Calculations on TlAg2AsO4 (space group I-42m) with DFT-PBE yield a calculated density of 6.979 g/cm³, a nearest-neighbor distance averaged over all atoms of 2.046 Å, an a-axis lattice constant of 5.915 Å, a cell parameter along the c axis of 7.604 Å and an average distance from the Tl site to its 8 nearest neighbors of 3.040 Å.
Calculations on rock-salt FLi with PBE+D3 (remark: without LO-TO splitting) yield an ω_max(Γ) of 313 cm⁻¹. In experiments on FLi (Fm-3m), the highest zone-centre phonon is 305.2 cm⁻¹.
With PBEsol+U, we obtain for ordered Ba0.5Sr0.5TiO3 (space group R3m) (+1% isotropic strain within the (0001) plane) a conduction-band effective mass of 0.97 mₑ.
Calculations on ordered Si0.0625Ge0.9375 (space group P3m1) (+2% isotropic strain within the (0001) plane) with DFT-PBEsol yield an a-axis lattice constant of 4.084 Å, a cell parameter along the c axis of 26.02 Å, a calculated density of 4.939 g/cm³, a nearest-neighbor distance averaged over all atoms of 2.466 Å, a distance from silicon to the closest atom in its first coordination shell of 2.433 Å and a longest Si bond length in the first coordination shell of 2.472 Å.
Calculations on ordered Sn0.5Ge0.5O (space group P4/nmm) with rev-vdW-DF2 yield a lowest Γ-point phonon frequency excluding acoustic modes (imaginary reported as negative) of 31.50 cm⁻¹.
Calculations on NbS4Ti (space group P-6m2) with PET-MAD-S 1.6 (machine-learned potential) (remark: doubtful: it includes the strain energy of another functional's geometry) yield a ΔHf of -1.29 eV/atom.
With PBE0, we obtain for Br4KSc (space group Cmmm) (+4.5% shear, axes [001] and [100]) a computed minimum direct energy gap of 4.519 eV.
With DFT (LDA), we obtain for Ni3Ru2Zn (space group P4/mmm) (remark: doubtful: it includes the strain energy of another functional's geometry) a ΔHf of 0.02 eV/atom.
With DFT-PBE, we obtain for PbZrSe3 (space group P4mm) (remark: doubtful) a conduction-band effective mass of 0.47 mₑ.
Calculations on Co3FeNb2 (space group P6_3/mmc) with WC yield an average DOS within approximately ±0.4 eV of the Fermi level of 1.410 states/eV per atom, a spin polarization near the Fermi level of -2.33 % and a max. atomic spin moment ms of 1.996 Bohr magnetons.
Calculations on face-centered cubic Pd with DFT-PBE yield an average DOS within approximately ±0.2 eV of the Fermi level of 2.248 states/eV per atom and an average vF of 2.745 10⁵ m/s.
With PET-OMat-S (machine-learned potential), we obtain for KBiHf2O6 (space group Amm2) (-0.75% biaxial strain in the (100) plane) a strain energy Es of 1.288 meV per atom and an average in-plane stress (tensile positive) of -1.973 GPa.
With AM05, we obtain for ordered Sn0.25Ge0.25Si0.5O2 (space group Pmmm) (+1.5% uniaxial deformation along [010]) a volume per atom of 9.5 Å³ per atom.
Calculations on ordered Cd0.5Zn0.5Se (space group P3m1) with DFT-PBE yield a computed minimum direct energy gap of 0.762 eV. As measured, Cd0.5Zn0.5Se (alloy, F-43m) has a band gap of 2.1 eV (experimental value quoted from Adachi's 2009 compilation).
With DFT-PBEsol, we obtain for Mo2W (space group Fmmm) ([001] axis strained by +4.5%, remaining dimensions unchanged) an average DOS within approximately ±0.2 eV of the Fermi level of 0.591 states/eV per atom, an average vF of 7.050 10⁵ m/s and a uniaxial stress σ (positive in tension) of 18.26 GPa.
Calculations on ordered AlP0.5As0.5 (space group P3m1) with PBE+D3(BJ) yield a lowest Γ-point phonon frequency excluding acoustic modes (imaginary reported as negative) of 85.55 cm⁻¹.
With DFT (LDA), we obtain for VPtSSe3 (space group P3m1) (+0.8% biaxial strain in the (0001) plane) a computed bandgap of 0.00 eV.
Calculations on MgCdF4 (space group Cmmm) (+1.5% biaxial strain in the (010) plane) with DFT-PBE yield a volume per atom of 14.0 Å³ per atom.
With DFT-PBEsol, we obtain for Co3Ir4Ru (space group P2) (+2.25% shear, axes [001] and [010]) a nearest-neighbor distance averaged over all atoms of 2.586 Å, a distance from iridium to the closest atom in its first coordination shell of 2.576 Å and a longest Ir bond length in the first coordination shell of 2.684 Å.
With HSE06@PBE, we obtain for AlO4Ta (space group Cmc2_1) a computed bandgap of 5.03 eV.
Calculations on Ir2NbO8Ru (space group Imm2) (+3% shear, axes [100] and [010]) with RPBE yield a computed bandgap of 0.00 eV.
With PET-OMAD-S+D3(BJ) (machine-learned potential), we obtain for O8Si3Zr (space group R3m) (under 1 GPa pressure) a volume per atom of 19.6 Å³ per atom.
Calculations on Ga5InN6 (space group Cm) with DFT (r2SCAN) yield a volume per atom of 12.1 Å³ per atom.
With WC, we obtain for Nb3VO8 (space group C222) a volume per atom of 11.3 Å³ per atom.